Calculated properties

hübnerite (manganese tungsten oxide) by r2SCAN+rVV10 => highest magnetic moment on any atom 4.06 Bohr magnetons, μ_0M_s 0.00 T, energy gain of the FM state over the most stable alternative spin configuration -25 meV per magnetic atom [observed: ordered moment = 4.5 μB (wolframite, monoclinic P2/c, for Mn, 9 K, neutron diffraction)]